DFT results

[EAM (force field)] ZrPt4Au4 in I4/mmm: G_VRH = 19.90 GPa, modulus of elasticity (Hill average) = 57.49 GPa, elastic stiffness coefficient c11 = 213.4 GPa, elastic stiffness coefficient c12 = 140.7 GPa, elastic stiffness coefficient c13 = 165.2 GPa, elastic stiffness coefficient c33 = 182.8 GPa
[SevenNet-l3i5 (machine-learned potential)] MnSiTe4Tl2 in I-42m, no. 121: bulk modulus B = 21 GPa
[HSE12s] UPdSb2 in P4/nmm: density of electronic states g(E) within roughly 0.4 eV on either side of the Fermi level = 0.371 states/eV per atom, highest spin moment of any atom = 1.993 μB
[rev-vdW-DF2] GaSbSe2Te in R3m, no. 160, at 2 GPa: volume per atom = 24.8 Å³/atom
[rVV10+SOC] ytterbium manganese antimonide YbMnSb2 in P4/nmm, no. 129, all spins aligned parallel (remark: 4f moments left out): density of electronic states g(E) within roughly 0.4 eV on either side of the Fermi level = 0.743 states/eV per atom, highest spin moment of any atom = 2.987 μB, maximum absolute local orbital moment = 0.052 μB; vs expt.: YbMnSb2 (orthorhombic Pnma): ordered moment = 3.17 μB (single crystal, for Mn, single-crystal neutron diffraction)
[r2SCAN] Se3SiYb4 in I4/mmm, no. 139: density of electronic states g(E) within roughly 0.2 eV on either side of the Fermi level = 0.731 states/eV per atom
[GW (G₀W₀@r2SCAN)] lanthanum tantalum oxide La4Ta2O11 in P-1, no. 2: calculated lowest direct bandgap = 4.931 eV
[LDA] Cd6S3SeTe2 in Cm, no. 8 (remark: doubtful: it includes the strain energy of another functional's geometry): formation energy = -0.50 eV/atom